According to DD-r²SCANH, Cs2RbAlF6 (R-3) (on the lattice of Cs2RbRhF6) has a computed direct band gap of 12.05 eV.
At the WC level, cubic Al3GaN4 (P-43m) (+1.5% isotropic strain within the (001) plane) shows a computed direct band gap of 3.171 eV. In the lab, Al0.75Ga0.25N (alloy, wurtzite, P63mc) shows a band gap of 5.25 eV (film, 300 K, deep-UV photoluminescence).
At the DD-RSH-CAM+SOC level, LaMoN3 (Pmc21) shows a computed direct band gap of 2.191 eV.
According to HLE17, Lu2Pb2O7 (Fd-3m) (on the lattice of Lu2Sn2O7) has a computed direct band gap of 1.889 eV.